{"compound": "cubic Nb3Cu", "space_group": "#223", "method": "optPBE-vdW", "density of states within about 0.4 eV of the Fermi level [states/eV per atom]": 1.157}
{"compound": "orthorhombic TaNb2Ru5(100)", "space_group": "#55", "system": "10.8 Å thick", "method": "DFT (LDA)", "remark": "doubtful: it includes the strain energy of another functional's geometry", "surface energy [J/m2]": 3.4}
{"compound": "rhombohedral RuTlF6(11-20)", "space_group": "#166", "system": "15.5 Å thick", "method": "DFT (r2SCAN)", "surface energy [J/m2]": 0.1}
{"compound": "chalcopyrite zinc germanium arsenide", "system": "Pd_Zn defect, 25% Pd substitution", "method": "DFT (r2SCAN)", "calculated gap between filled and empty levels [eV]": 0.000}
{"compound": "trigonal niobium monosulfide", "space_group": "#156", "method": "HSEsol", "density of states within about 0.4 eV of the Fermi level [states/eV per atom]": 0.467}
{"compound": "trigonal PbZnTe2", "space_group": "#156", "system": "sheet, N = 2 layers", "method": "r2SCAN+D3(BJ)", "mean electron mass [m_e]": 0.11}
{"compound": "Mg3NiIn3Ge2", "space_group": "P31m", "method": "r2SCAN+rVV10", "density of states within about 0.4 eV of the Fermi level [states/eV per atom]": 0.251}
{"compound": "tetragonal Sr3Nb2O7", "space_group": "#139", "system": "v_O^× defect (site 1 of 3), supercell size: 24 atoms", "method": "hybrid DFT (HSE06)", "density of states within about 0.4 eV of the Fermi level [states/eV per atom]": 0.376}
{"compound": "monoclinic Ga2AlAsTe3(010)", "space_group": "#8", "system": "6.1 Å thick", "method": "hybrid DFT (HSE06)", "electron affinity [eV]": 4.4}
{"compound": "rhombohedral GeSi7", "space_group": "#166", "system": "As_Si defect (next to 6 Si), substituted fraction x = 1/28", "method": "MN12-SX", "density of states within about 0.4 eV of the Fermi level [states/eV per atom]": 0.378}
{"compound": "trigonal SrRuIrO6", "space_group": "#149", "system": "O_i^× defect, supercell size: 27 atoms", "method": "DFT (r2SCAN)", "remark": "doubtful", "largest shift of a host atom [Å]": 0.825}
{"compound": "orthorhombic Ca2CdO3(001)", "space_group": "#71", "system": "5.0 Å thick", "method": "DFT (LDA)", "remark": "doubtful: it includes the strain energy of another functional's geometry", "surface energy [J/m2]": 2.0}
{"compound": "tetragonal Cu5GaAl2", "space_group": "#139", "method": "DFT (PBEsol)", "remark": "without LO-TO splitting", "top optical phonon [cm-1]": 317}
{"compound": "monoclinic barium metatantalate(010)", "space_group": "#12", "system": "7.8 Å thick", "method": "HISS+SOC", "ionization energy [eV]": 7.8}
{"compound": "tetragonal Be2CuGaSe4", "space_group": "#121", "method": "PBE0", "calculated band gap [eV]": 3.5}
{"compound": "La4SbS3", "space_group": "Pmmm", "method": "DFT (r2SCAN)", "lattice constant a [Å]": 4.283, "lattice constant b [Å]": 6.096, "lattice constant c [Å]": 8.577, "density [g/cm³]": 5.735, "mean distance to the nearest neighbour [Å]": 2.984, "mean distance from S to its 6 nearest neighbours [Å]": 3.013}
{"compound": "monoclinic GaAlP2", "space_group": "#5", "system": "Pb_Ga defect (site 3 of 3), substituted fraction x = 1/9", "method": "DFT (r2SCAN)", "lattice constant a [Å]": 5.507, "lattice constant b [Å]": 16.51, "lattice constant c [Å]": 5.517, "mean distance from the doped site to its 4 nearest neighbours [Å]": 2.652, "change in volume per atom [%]": 2.373}
{"compound": "orthorhombic Ca2Ag", "space_group": "#62", "method": "DFT (r2SCAN)", "energy of formation [eV/atom]": -0.2}
{"compound": "In3GaAl3N7", "space_group": "R3m", "method": "r2SCAN+D4", "calculated widest gap near the Fermi level [eV]": 0.888, "calculated gap between filled and empty levels [eV]": 0.888}
{"compound": "rhombohedral Mg2Cd3S4Te(11-20)", "space_group": "#160", "system": "8.3 Å thick", "method": "mBEEF", "remark": "doubtful: it includes the strain energy of another functional's geometry", "surface energy [J/m2]": 0.4}
{"compound": "monoclinic Cu2HgGeS3Se", "space_group": "#8", "system": "I_Se defect, substituted fraction x = 1/4", "method": "hybrid DFT (HSE06)", "calculated widest gap near the Fermi level [eV]": 0.734, "calculated gap between filled and empty levels [eV]": 0.000}
{"compound": "tetragonal ScMnPb", "space_group": "#129", "method": "MACE-MPA-0 (machine-learned potential)", "shear modulus (Hill average) [GPa]": 25.13, "Young's modulus (Hill average) [GPa]": 66.21, "elastic constant C11 [GPa]": 88.10, "elastic constant C12 [GPa]": 44.43, "elastic constant C13 [GPa]": 43.27, "elastic constant C33 [GPa]": 107.9}
{"compound": "monoclinic Bi3SbGa2Te9", "space_group": "#8", "system": "sheet, N = 2 layers", "method": "HSE03", "remark": "doubtful", "electron affinity [eV]": 4.6}
{"compound": "orthorhombic Fe8Co6MnNi", "space_group": "#69", "method": "DFT (r2SCAN)", "volume [Å³/atom]": 12}
{"compound": "rhombohedral KTbS2", "space_group": "#166", "method": "HISS", "remark": "doubtful: the k-points may have missed a band edge, or a crossing of bands", "calculated band gap [eV]": 3.6}
{"compound": "Ga8N5P3", "space_group": "P3m1", "system": "As substituting for N (site 1 of 5), 1 in 15", "method": "DFT (PBEsol)", "substitution energy [eV]": 0.5}
{"compound": "Y6GaBi2", "space_group": "P-62m", "method": "DFT (PBEsol)", "density of states within about 0.4 eV of the Fermi level [states/eV per atom]": 1.385}
{"compound": "orthorhombic sodium ozonide", "space_group": "#44", "method": "DFT (r2SCAN)", "volume [Å³/atom]": 12, "measured": "volume 13.33 Å³/atom (diffraction)"}
{"compound": "tetragonal SrAg4", "space_group": "#139", "method": "hybrid DFT (HSE06)", "density of states within about 0.4 eV of the Fermi level [states/eV per atom]": 0.303}
{"compound": "tetragonal GaAl3N4", "space_group": "#115", "system": "Hg_Al defect (site 2 of 2), substituted fraction x = 1/24", "method": "PET-OMat-S+D3(BJ) (machine-learned potential)", "substitution energy [eV]": 6.4}
{"compound": "monoclinic Ag2Zn2TeO6(010)", "space_group": "#12", "system": "4.6 Å thick", "method": "hybrid DFT (HSE06)", "calculated smallest direct gap [eV]": 3.010}
{"compound": "MgLa2GeO6", "space_group": "R-3", "system": "Cr substituting for Ge, 1 in 4", "method": "DFT (PBEsol)", "net spin moment of the cell [μB]": 2, "largest spin moment on one atom [μB]": 1.657}